r²SCAN gives a neutral C interstitial defect in Ga3Rh4Sc [Pmmm] (32-atom cell, μi = μi(pure element)) an E_form of 3.5 eV. Experiment gives NbBiO4 (P-1) a volume of 13.55 Å³/atom (diffraction). MACE-MPA-0 (machine-learned potential) predicts that NbBiO4 [C2/c] has a V/N of 14 Å3/atom. HISS gives a Ge-for-Ga substitution (site 1 of 2) in Ga4ZnMn5 [P4/mmm] (with 25% germanium) a D(E) averaged from about 0.4 eV below to about 0.4 eV above EF of 0.278 states/eV per atom, a spin polarisation in the vicinity of the Fermi level of -11.40 %, a net spin magnetisation per cell of 21.21 μ_B and a maximum atom-resolved spin moment of 4.462 μ_B. PBEsol+DMFT predicts that a (10-11)-cut slab of Pd2Cr2C (about 7 Å thick, orientation given in the ordered crystal's axes, with manganese in place of the outermost chromium) has a maximum dynamically screened moment of a d shell in the paramagnetic state of 3.097 μ_B and an instantaneous d-shell moment (maximum over sites) of 3.366 μ_B. TASK predicts that a Sb-for-P substitution (site 2 of 5) in a sheet of AsP5 (on 1 of 25 sublattice sites) (remark: doubtful) has an EA of 3.8 eV. r²SCAN gives a Si-for-N substitution in Ga4NP2As [Cm] (on 1 of 4 sublattice sites) a calculated width of the largest electronic gap close to EF of 0.517 eV and a calculated occupied-unoccupied gap of 0.000 eV. HSE12s gives an Ag6La5Sr(100) slab [Cmmm] (8.0 Å thin film) (remark: doubtful: it includes the strain energy of another functional's geometry) a surface energy γ of 0.7 J m-2. r²SCAN gives Ni2ErP2 [I4/mmm] a D(E) averaged from about 0.4 eV below to about 0.4 eV above EF of 0.734 states/eV per atom, a spin polarisation in the vicinity of the Fermi level of -56.50 % and a maximum atom-resolved spin moment of 2.775 μ_B. PBEsol gives a FeCaPN(100) slab [P4/nmm] (5.4 Å thin film) a D(E) averaged from about 0.2 eV below to about 0.2 eV above EF of 0.452 states/eV per atom, a spin polarisation in the vicinity of the Fermi level of -29.12 % and a maximum atom-resolved spin moment of 1.505 μ_B. HSE06+D3(BJ) gives TaNbSn2S4Se4 [P-1] (remark: doubtful: the cell and its end members may not have kept one structure) a NbSnS2Se2–TaSnS2Se2 mixing energy (C2/m endmembers as reference) of -1.413 meV per atom. LDA gives a GaAl2B3N6(10-10) slab [P31m] (4.3 Å thin film) (remark: doubtful: it includes the strain energy of another functional's geometry) a surface energy γ of 1.8 J m-2. PBEsol predicts that a GaFrS2(001) slab [C2/c] (10.9 Å thin film) has an ionization potential (IP) of 5.3 eV. r²SCAN+rVV10+SOC gives A15 Mo3Si [Pm-3n] a D(E) averaged from about 0.4 eV below to about 0.4 eV above EF of 0.437 states/eV per atom. HSE06 predicts that PdSi3P2 [P1] has a calculated Eg of 0.3 eV. PBEsol gives Ag3Rb2CsP2 [R-3m] a V/N of 28 Å3/atom. SCAN+rVV10 predicts that an Ir4Ru(110) slab [I4/m] (8.5 Å thin film) has a work function of 5.3 eV. r²SCAN gives a Ca2Sr3Ba4(010) slab [C2/m] (10.0 Å thin film) a work function of 2.5 eV. r²SCAN gives an Au-for-Hg substitution in HgBa2 [I4/mmm] (on 1 of 9 sublattice sites) a lattice parameter a of 4.203 angstrom, a c-axis lattice parameter of 15.41 angstrom, a ⟨dNN⟩ (dopant site, 8-fold coordination) of 3.488 angstrom and a relative change in volume per atom of -0.918 %. r²SCAN predicts that a Cr3V(001) slab [Cmcm] (6.0 Å thin film) has a mean distance to the closest neighbouring atom of 2.412 angstrom, an extent of the slab's atomic coordinates along the surface normal of 4.105 angstrom and a closest atom–atom distance of 2.378 angstrom. r²SCAN gives a Bi-for-Te substitution (site 4 of 7) in ZnHg4Cd2Te7 [Cm] (on 1 of 21 sublattice sites) a lattice parameter a of 7.963 angstrom, a lattice constant b of 4.600 angstrom, a ⟨dNN⟩ (dopant site, 4-fold coordination) of 2.779 angstrom and a relative change in volume per atom of 0.228 %. SevenNet-0 (machine-learned potential) predicts that a Ni5Si(10-10) slab [P-62m] (3.7 Å thin film) has a surface energy γ of 1.9 J m-2. r²SCAN predicts that a Rh-for-Si substitution in thortveitite-type In2Si2O7 (on 1 of 6 sublattice sites) has a lattice parameter a of 6.674 angstrom, a lattice constant b of 8.717 angstrom, a c-axis lattice parameter of 4.756 angstrom, a ⟨dNN⟩ (dopant site, 4-fold coordination) of 1.914 angstrom and a relative change in volume per atom of 2.074 %. r²SCAN predicts that Pt4Ta4SiGe3 [Cm] has a mean Ge–neighbor distance (11 nearest neighbors) of 2.811 angstrom and a mean Si–neighbor distance (11 nearest neighbors) of 2.799 angstrom. vdW-DF3-opt2 gives a Br-for-Te substitution (site 3 of 3) in a sheet of Zr2HfSe3Te3 (on 1 of 9 sublattice sites) (remark: doubtful) a D(E) averaged from about 0.4 eV below to about 0.4 eV above EF of 0.273 states/eV per atom. PET-OMat-S (machine-learned potential) predicts that an AuPd2Fe(110) slab [P4/mmm] (7.8 Å thin film) has a surface energy γ of 1.4 J m-2. PBEsol gives a neutral Zn vacancy in Cu3Zn [C2/m] (32-atom cell, Zn-rich) (remark: doubtful) an E_form of 1.6 eV. HSE06 gives CdCu2SiTe3S [Pc] a formation enthalpy of -0.4 eV/atom. v2-sregTM gives the (001) surface of CoSe2 [Fd-3m] (7.2 Å film) a work function of 5.2 eV. HSE06 predicts that a TlIO4(100) slab [I41/a] (8.8 Å thin film) has a calculated Eg of 3.7 eV. HSE06 predicts that La2Se2HF [P-6m2] has a calculated width of the largest electronic gap close to EF of 2.644 eV and a calculated occupied-unoccupied gap of 2.644 eV. PBEsol gives Cd3BeSe4 [P-43m] a longitudinal wave speed cL in a polycrystal of 3.927 km s⁻¹, an aggregate shear-wave velocity VS of 1.923 km s⁻¹ and a Debye temperature derived from elastic moduli of 220.1 K. HSE06 gives Ga6IrCa [P4/mmm] (remark: doubtful: it includes the strain energy of another functional's geometry) a formation enthalpy of -0.5 eV/atom.